PBEsol run on MoCo5Si4 [P4/mmm], on the lattice of MoRu5Si4 finished: total magnetic moment per atom = 0.38 μB/atom
HSE06 run on triclinic Zn3Mg3S5Se [P1], uniaxially strained by -2.4% along [100] finished: average volume per atom = 21.6 Å3/atom
r2SCAN run on rhombohedral MoZrCN [R3m] finished: lattice constant a = 3.183 Å, c = 15.51 Å, crystal density = 7.806 g/cc, average nearest-neighbor distance = 2.213 Å, minimum first-shell distance around Zr = 2.272 Å, maximum distance from Zr to its first-shell neighbors = 2.272 Å
r2SCAN run on V2MnSn5Si [C2], +1.2% biaxial strain in the (001) plane finished: density of states within about 0.2 eV of the Fermi energy = 0.585 states/eV per atom, spin polarization around the Fermi energy = 4.91 %, largest atomic spin magnetic moment = 3.634 μ_B, strain energy Es = 0.180 meV per atom, average in-plane stress (σxx + σyy)/2 (tensile > 0) = 0.493 GPa
AM05 run on monoclinic HgCs2Se2 [C2/m] finished: effective mass of electrons = 0.37 m_0
optPBE-vdW run on cubic Pd7Ge [Fm-3m], +2.4% equibiaxial strain in (001), other strain components zero finished: density of states within about 0.2 eV of the Fermi energy = 1.432 states/eV per atom, strain energy Es = 16.60 meV per atom, average in-plane stress (σxx + σyy)/2 (tensile > 0) = 6.744 GPa
HSE06+D3(BJ) run on triclinic C16H4Cl4N4 [P-1] (remark: doubtful: it includes the strain energy of another functional's geometry) finished: ΔEf = 0.12 eV atom⁻¹
r²SCAN+D3(BJ) run on orthorhombic C4H16Cl6N2Pt [Immm], uniaxially strained by -2.4% along [100] finished: average volume per atom = 13.1 Å3/atom
PBEsol+SOC run on Hf2TiV2Se10 [P-3m1] finished: density of states within about 0.4 eV of the Fermi energy = 0.497 states/eV per atom, largest atomic spin magnetic moment = 1.289 μ_B, maximum absolute site-resolved orbital moment m_orb = 0.021 μ_B
r2SCAN run on orthorhombic Cu3NiCo [Imm2] finished: average volume per atom = 11.2 Å3/atom
r2SCAN run on monoclinic tin sesquisulfide [C2/m] finished: calculated energy band gap = 0.00 eV [experiment: Sn2S3 (Pnma): band gap 1.1 eV (single crystal, XPS and inverse photoemission)]
PET-OMat-S (machine-learned potential) run on orthorhombic Ir10VTa [Imm2] finished: bulk elastic modulus = 316 GPa